How well do first-principles methods describe CaCu5 (P6/mmm)?

### Lattice constant c
| source | value | notes |
|---|---|---|
| DFT (PBE) | 4.047 Å | calculated |
| r2SCAN meta-GGA | 3.991 Å | calculated |
| DFT (PBEsol) | 3.986 Å | calculated |
| experiment | 4.086 Å | D2d |
| experiment | 4.078 Å | CaCu5 type |
| experiment | 4.09 Å | CaCu5 type |
| experiment | 4.1 Å | CaCu5 type |

### Lattice constant a
| source | value | notes |
|---|---|---|
| r2SCAN meta-GGA | 5.068 Å | calculated |
| DFT (PBE) | 5.123 Å | calculated |
| DFT (PBEsol) | 5.021 Å | calculated |
| experiment | 5.09 Å | CaCu5 type |

### Melting point
| source | value | notes |
|---|---|---|
| DFT (PBEsol) | 1265 K | calculated |
| experiment | 1223 K | - |